Computed values

[rev-vdW-DF2] Ti₃WRu₂, (110)-cut slab, thickness t ≈ 9 Å: work function = 4.8 eV
[DFT (LDA)] TiIrCuAl (F4̄3m, No. 216) (remark: doubtful: it includes the strain energy of another functional's geometry): ΔEf = -0.6 eV/atom
[DFT (LDA)] Rb₂CdSnCl₆ (R3̄, No. 148): hole effective mass (harmonic mean over directions) = 0.710 m_0
[DFT-PBEsol] MgGaAlSe₃Te (P1, No. 1), neutral Ga on the Te site (GaTe), 35-site supercell, all Δμ = 0 relative to the elemental phases: formation energy E_f = 2.5 eV
[vdW-DF3-opt2] Hf₃S₄SeTe (Cm, No. 8): density of electronic states g(E) within roughly 0.2 eV on either side of the Fermi level = 0.109 states/eV per atom
[PBE0] cesium strontium trifluoride (CsSrF₃) (R3̄c, No. 167), K replacing Cs (KCs), 1/6 substitution: calculated widest gap in the density of states around EF = 9.085 eV, calculated gap between the highest occupied and lowest unoccupied levels = 9.085 eV
[TM] Cs₃F₂Cl (P3̄m1, No. 164), (112̄0) slab, 11.0 Å thin film: ionization potential (IP) = 5.1 eV
[DFT-PBEsol] BiMnSe₃ (P2₁/m, No. 11), (010) slab, 5.5 Å thin film: work function = 5.0 eV
[hybrid DFT (HSE06)] InGa₄Al₃N₈ (Cm, No. 8), B replacing Al (BAl) (site 3 of 3), 1/9 substitution (remark: doubtful: the cell isn't fully relaxed): calculated widest gap in the density of states around EF = 3.182 eV, calculated gap between the highest occupied and lowest unoccupied levels = 3.182 eV
[HSE06+D3(BJ)] WSSe (Pm), sheet, 1 layer: calculated Eg (direct) = 2.132 eV, hole effective mass (harmonic mean over directions) = 0.379 m_0 [observed: WSSe (alloy, P63/mmc): optical gap = 1.77 eV (1 layer, micro-photoluminescence peak)]
[SOGGA] Mg2GaGe (P21/m), (010) surface, 7.9 Å film: work function = 4.1 eV
[MS1] Cs₂CaCd₂S₄ (C2/m, No. 12), (010) slab, 4.2 Å thin film (remark: doubtful: it includes the strain energy of another functional's geometry): surface energy σ = 0.4 J/m²